DFT results

YScGa2N4 (yttrium scandium gallium nitride) in Cm, on the lattice of YScAl2N4 by DFT (LDA) → CBM effective mass 0.37 m₀
Re2AgIn intermetallic in P4/mmm by DFT-PBE → mean atomic volume 17 A^3/atom
HfZrSnSe6 (hafnium zirconium tin selenide), two-dimensional crystal by DFT (LDA) (remark: doubtful: the gap is so narrow that the bands may be crossed or inverted) → theoretical energy band gap 0.0 eV
Al2PAs in R3m by PBE0 → theoretical minimum direct energy gap 3.611 eV
α-BeCl2, +1.5% uniaxial strain along [001] by rev-vdW-DF2 → hole eff. mass (directional harmonic avg.) 2.754 m₀, ΔE vs. the undeformed cell 0.952 meV per atom, axial stress under uniaxial loading (tensile positive) 1.049 GPa
CO2 in C2/c by MACE-MPA-0 (machine-learned potential) → mean atomic volume 8 A^3/atom; vs measured: CO2 (Pa-3): volume 14.82 Å³/atom (150 K, diffraction)
rock-salt ZnO by HSEsol → theoretical energy band gap 2.6 eV; vs measured: ZnO (phase not stated): band gap 3.37 eV (direct, bulk, approximate)
ZrMoP2 (zirconium molybdenum phosphide) in Imm2 by optB88-vdW → mean atomic volume 17 A^3/atom
Ba2ZrPbO6 (barium zirconium lead oxide) in P4/mmm by DFT-PBE (remark: doubtful) → hole eff. mass (directional harmonic avg.) 1.203 m₀
ZrTiSi2 in Pmn21, -1.5% uniaxial strain along [010] by DFT-PBEsol (remark: doubtful: the average over energy may be far from the value at the Fermi level itself, and can even change the other way) → D(E) averaged from about 0.2 eV below to about 0.2 eV above E_F 0.285 states/eV per atom
AsSbSeTe2 in Cm by PET-MAD-S 1.6+D3(BJ) (machine-learned potential) → formation enthalpy -0.1 eV per atom
SnPb5Si2 (tin lead silicide) in P3m1, at 1.5 GPa by DFT-PBE → D(E) averaged from about 0.2 eV below to about 0.2 eV above E_F 0.252 states/eV per atom
Cs2InGaSe4 (cesium indium gallium selenide) in I-42m by DFT-PBEsol → mean atomic volume 31 A^3/atom
Mg4Zn3O7 (magnesium zinc oxide) in R-3m, R-3m order with 29% unlike pairs by MACE-MPA-0 (machine-learned potential) → mean atomic volume 10 A^3/atom
InGaAlAs3 (indium gallium aluminum arsenide) in P3m1 by GFN1-xTB (tight binding) → elastic constant C44 12.59 GPa, Poisson's ratio (Voigt–Reuss–Hill average) 0.367, empirically predicted hardness H_V 2.654 GPa, polycrystalline longitudinal sound velocity 4.070 km/s, aggregate shear-wave velocity V_S 1.863 km/s, Debye temperature derived from elastic moduli 217.2 K
CaZnO2 in R3m by rigid-ion Morse (force field) → elastic constant C11 111.8 GPa, elastic constant C12 70.13 GPa, elastic constant C13 74.63 GPa, elastic constant C33 203.7 GPa, elastic constant C44 -4.40 GPa
In2AlAs3 (indium aluminum arsenide) in Imm2, on the lattice of In2AlP3 by PBE0@PBE → theoretical minimum direct energy gap 2.308 eV
InSb-I by DFT-PBE → crystallographic density D_x 5.376 g/cm³, mean distance to the closest neighbouring atom 2.874 Å, lattice parameter along the a axis 6.636 Å, average nearest-neighbor distance at the 4-coordinate In site 2.874 Å; vs measured: density 5.76 g/cm³ (solid at its melting point), a = 6.474 Å
GeSiC2 in P3m1 by DFT-PBEsol → hole eff. mass (directional harmonic avg.) 0.560 m₀
ReMoO6 (rhenium molybdenum oxide) in P4/mmm, -1% biaxial strain in the (001) plane by DFT-PBE → mean atomic volume 14 A^3/atom
Zr3C (zirconium carbide) in R-3c by DFT-PBEsol → mean atomic volume 18 A^3/atom
γ-Si3N4 in Fd-3m, at 4 GPa by GFN1-xTB (tight binding) → mean atomic volume 9 A^3/atom; vs measured: Si3N4 (P63/m) at ambient pressure: volume 10.39 Å³/atom (200 K, diffraction)
WMoTe4 (tungsten molybdenum telluride) in P-6m2 by rev-vdW-DF2 → mean atomic volume 26 A^3/atom
AlBN2 in P3m1, at 4 GPa by GW (G0W0@PBE) → theoretical minimum direct energy gap 6.812 eV